Calculated properties

| Crystal | Symmetry | System | Theory | Calculated band gap [eV] | lab value |
|---|---|---|---|---|---|
| PbY2Ta2O9 | I4/mmm | at a pressure of 4 GPa | r²SCAN | 2.4 | - |
| ScPO4 | I-4 | - | PBE0 | 7.5 | ScPO4 (I41/amd): optical gap = 7.5 eV (powder, exciton peak in VUV luminescence excitation spectrum) |